Computed values

orthorhombic TiSc$_{3}$N$_{4}$ (space group #65) / MS1 / V/N: 11.0 Å³ per atom
rhombohedral SnSc$_{2}$MgO$_{6}$ (space group #146) / DFT-PBEsol / V/N: 11.4 Å³ per atom
monoclinic NbCrSr$_{2}$O$_{6}$ (space group #12) / DFT-PBEsol (remark: not the ground state) / V/N: 12.0 Å³ per atom
orthorhombic GaZn$_{2}$Y (space group #38) / r²SCAN+SOC / V/N: 18.2 Å³ per atom
trigonal Ge$_{2}$Si (space group #156) / MS0 / V/N: 21.6 Å³ per atom
tetragonal Zn$_{2}$CaGeSi (space group #119) / DFT-r2SCAN / V/N: 18.7 Å³ per atom
chalcopyrite silver aluminum sulfide / DFT-HSE06 / V/N: 21.4 Å³ per atom [experimental value: volume = 20.80 Å³/atom (diffraction)]
trigonal PtRbO$_{6}$I (space group #149), -1.6% (11$\bar{2}$0) biaxial strain / vdW-DF / V/N: 17.8 Å³ per atom
NaTlCu2Te2 (space group P-3m1) / PET-OMAD-S (machine-learned potential) / V/N: 25.0 Å³ per atom
Sr4ZnO5 (space group I4) / MACE-MPA-0 (machine-learned potential) / V/N: 16.3 Å³ per atom
orthorhombic Rh$_{2}$Lu$_{2}$Sb (space group #71) / optB88-vdW / V/N: 20.4 Å³ per atom
orthorhombic MgHg$_{4}$S$_{4}$Te (space group #44) / DFT-r2SCAN / V/N: 27.0 Å³ per atom
trigonal Ag$_{2}$LaSrSb$_{2}$ (space group #164) / DFT-r2SCAN / V/N: 27.9 Å³ per atom
CdI2-type vanadium diiodide (space group #164), uniaxial [1$\bar{1}$00] strain of -1.5% / r²SCAN+rVV10 / V/N: 32.0 Å³ per atom
orthorhombic SnSi$_{5}$Ge$_{4}$ (space group #44) / DFT-PBEsol / V/N: 22.3 Å³ per atom
monoclinic AlAgSr$_{2}$ (space group #5) / DFT-r2SCAN / V/N: 32.9 Å³ per atom
ScYN2 (space group P4mm) / PET-OMat-S (machine-learned potential) / V/N: 13.2 Å³ per atom
monoclinic ScLaNa$_{2}$SeS$_{3}$ (space group #6), +1% (010) biaxial strain / r²SCAN50 / V/N: 23.7 Å³ per atom
hexagonal ZnTi$_{3}$N (space group #194) / rMS-RPBEl / V/N: 13.8 Å³ per atom
AlB2-type calcium disilicide / mBEEF / V/N: 20.4 Å³ per atom [experimental value: CaSi2 (P-3m1): volume = 22.25 Å³/atom (diffraction)]
hexagonal Rh$_{6}$TiW (space group #187) / MACE-MPA-0 (machine-learned potential) / V/N: 14.3 Å³ per atom
monoclinic Cu$_{4}$LiNaK$_{2}$Se$_{4}$ (space group #12) / DFT-PBEsol / V/N: 20.6 Å³ per atom
hexagonal GaAgSc (space group #187) / DFT-r2SCAN / V/N: 18.4 Å³ per atom
tetragonal ZnPbCdMgSe$_{4}$ (space group #82) / PBEsol+U / V/N: 28.0 Å³ per atom
orthorhombic GaLaTe$_{2}$ (space group #26) / DFT-HSE06 / V/N: 29.4 Å³ per atom
hexagonal VZrP (space group #189) / AM05 / V/N: 14.9 Å³ per atom [experimental value: VZrP (Pnma): volume = 15.39 Å³/atom (diffraction)]
tetragonal NbNaCs$_{2}$Se$_{4}$ (space group #121) / AM05 / V/N: 35.8 Å³ per atom
MgGa (space group P-6m2) / DFT-PBEsol / V/N: 19.2 Å³ per atom [experimental value: MgGa (I41/a): volume = 19.16 Å³/atom (diffraction)]
defect chalcopyrite mercury thiogallate (space group #82) / DFT-r2SCAN / V/N: 22.9 Å³ per atom [experimental value: volume = 22.21 Å³/atom (diffraction)]
tetragonal HgNa$_{2}$S$_{2}$ (space group #139) / DFT-r2SCAN / V/N: 25.9 Å³ per atom
orthorhombic Pt$_{2}$Sc$_{2}$Mg (space group #71) / DFT-PBEsol / V/N: 18.5 Å³ per atom
rhombohedral Sn$_{3}$Mg$_{2}$S$_{3}$Se$_{2}$ (space group #166) / PET-MAD-S 1.6 (machine-learned potential) / V/N: 23.0 Å³ per atom